First-principles data

| compound | symmetry | system | functional | remark | result | measured |
|---|---|---|---|---|---|---|
| GaW3C2 | P63/mmc, #194 | ε_biax = -2.4% in the (0001) plane, all other strains zero | DFT-HSE06 | - | theoretical band gap E_g 0.0 eV | - |
| ZnCu2Hf | P4/mmm, #123 | - | DFT-r2SCAN | - | ΔE_f -0.1 eV atom⁻¹ | - |
| Mo2TiSe3Te3 | P3m1 | - | r²SCAN+rVV10 | - | V/N 23 Å³/atom | - |
| SbBS | R-3m | on the lattice of SbBSe | DFT (LDA) | - | DOS within ~0.2 eV of E_F 0.148 states/eV per atom | - |
| Pt5Co3 | Pmm2, #25 | - | SevenNet-0 (machine-learned potential) | - | V/N 14 Å³/atom | - |
| NiTi3S6 | R-3, #148 | (0001) plane strained biaxially by +1.6% | DFT-r2SCAN | - | cell parameter a 5.977 Å; length of lattice vector c 16.78 Å; D_calc 3.786 g/cm³; average nearest-neighbor distance 2.403 Å; shortest S–neighbor distance in the first coordination shell 2.391 Å; longest S–neighbour distance in the first coordination sphere 2.467 Å | unstrained NiTi3S6 (R-3): a = 5.88, c = 16.98 Å (diffraction) |
| Ag2BaSiS3Se | Cmc21, #36 | - | vdW-DF-C09 | - | electron effective mass 0.20 m_e | - |
| TaNbSn2Se6Te2 | P3m1 | - | rVV10 | - | ΔE_f -0.4 eV atom⁻¹ | - |
| TaRbP2O8 | C2/m, #12 | - | DFT-r2SCAN | - | V/N 16 Å³/atom | - |
| BiAlO3 | R3m | - | Hartree-Fock | - | strong-absorption onset (α = 10 μm⁻¹) 11.23 eV; reflectance R at λ = 589 nm 8.294 %; refractive index at 589 nm 1.809; Im(ñ) at 589 nm 0.000; refractive index at 193 nm 1.918; Im(ñ) at 193 nm 0.000 | - |
| CrFBr2 | Immm, #71 | - | DFT-HSE06 | - | net magnetic moment μ 0.8 Bohr magnetons per atom | - |
| Ni5Co4Mo3 | P4/mmm, #123 | - | vdW-DF2 | doubtful: it includes the strain energy of another functional's geometry | ΔE_f 0.2 eV atom⁻¹ | - |